Formula & Space group & Case & Theory & Calculated VBM–CBM gap [eV] & experiment \\
\hline
Rb2Mg2PBi & P4mm & - & B3PW91 & 1.7 & - \\
SrPb2Bi & P4/mmm & under biaxial strain of -1.6% in the (110) plane & LDA & 0.0 & - \\
RbAgO2 & Pmmm & - & SCAN & 1.1 & - \\
RbMgH3 (rubidium magnesium hydride) & R-3m & - & HSE06 & 3.8 & - \\
Zn5S4Te & I-4 & - & OFR2 & 1.9 & - \\
M-type yttrium orthotantalate & - & at 1.5 GPa & DSH & 6.9 & YTaO4 (C2/c) at ambient pressure: optical gap 5.0 eV (single crystal, absorption edge from Tauc plots of polarized transmittance) \\
rhombohedral lanthanum iron oxide & - & uniaxially strained by -1% along [0001] & r²SCAN & 0.0 & - \\
BaAl2S4 (barium aluminum sulfide) & I422 & - & PBEsol & 3.8 & BaAl2S4 (cubic, Pa-3): band gap 4.1 eV \\